rhombohedral ScInGaAlS6 in R3 / SevenNet-0+D3(BJ) (machine-learned potential) / bulk elastic modulus 67 GPa
Pt2B in P63/mmc / MACE-MPA-0 (machine-learned potential) / bulk elastic modulus 199 GPa
NaCl-type NpTe / PET-OMat-S (machine-learned potential) / bulk elastic modulus 59 GPa [measured: bulk modulus = 62 GPa]
tetragonal ordered Mg0.25Zn0.75Co in P4/mmm / HSE06 (remark: doubtful: the cell is unstable against strain in DFT) / bulk elastic modulus 102 GPa
monoclinic La4TaAs2Te in P2/m / PBEsol / bulk elastic modulus 63 GPa
cubic Hf4BN3 in Pm-3m / AM05 / bulk elastic modulus 258 GPa
WFeIr6 in P4/mmm / MACE-MPA-0 (machine-learned potential) / bulk elastic modulus 346 GPa
orthorhombic CaScAgTe3 in Cmcm / PET-OMAD-S (machine-learned potential) / bulk elastic modulus 42 GPa
V2Ru in P-3m1 / HSE06 / bulk elastic modulus 272 GPa
Ga2TeSe in P63mc / LDA / bulk elastic modulus 31 GPa
monoclinic CuAgSi4Sb6 in Cm / SevenNet-0 (machine-learned potential) / bulk elastic modulus 52 GPa
tetragonal Mn4CoPd15 in P4/mmm / MACE-MPA-0 (machine-learned potential) / bulk elastic modulus 144 GPa
rhombohedral Sr2NI in R-3m / PBEsol / bulk elastic modulus 47 GPa
trigonal Mg2Y3Ga in P-3m1 / r2SCAN / bulk elastic modulus 52 GPa
RhAgIr6 in P4/mmm / HSE06 / bulk elastic modulus 327 GPa
hexagonal MgZrPd in P-62m / SevenNet-l3i5 (machine-learned potential) / bulk elastic modulus 103 GPa
GaVO4 in Cmmm / r2SCAN / bulk elastic modulus 213 GPa
cubic BaSrHgPb in F-43m / r2SCAN / bulk elastic modulus 30 GPa
PuIn2 in Fd-3m / MACE-MPA-0 (machine-learned potential) / bulk elastic modulus 54 GPa
tetragonal W5Rh in P4/mmm / HSEsol / bulk elastic modulus 331 GPa
PbCd4S5 in I4/mmm / PET-MAD-S 1.6 (machine-learned potential) / bulk elastic modulus 70 GPa
rhombohedral ZrTiV3Ni in R3m / PET-OMat-S (machine-learned potential) / bulk elastic modulus 143 GPa
monoclinic HfPdNi2Si4 in Pm / PET-OMat-S (machine-learned potential) / bulk elastic modulus 141 GPa
rhombohedral Sn2Ge2Si3 in R3m / SevenNet-l3i5 (machine-learned potential) / bulk elastic modulus 62 GPa
orthorhombic Pt5Al3 in Cmmm / PBEsol / bulk elastic modulus 226 GPa
monoclinic KNaZn3O4 in Cm / MACE-MPA-0 (machine-learned potential) / bulk elastic modulus 73 GPa
rhombohedral MnFe3 in R-3m / MEAM (force field) / bulk elastic modulus 165 GPa
cubic TiRhCoGa in F-43m / r2SCAN (remark: not the ground state) / bulk elastic modulus 192 GPa
trigonal Cd4HgZnTe6 in P3m1 / PBEsol / bulk elastic modulus 43 GPa
InAsO4 in P21/c / PBEsol / bulk elastic modulus 183 GPa
ZrNi2Sn in P63/mmc / SevenNet-l3i5 (machine-learned potential) / bulk elastic modulus 129 GPa
trigonal Mg3Cd3Se2Te4 in P3m1 / PBEsol / bulk elastic modulus 41 GPa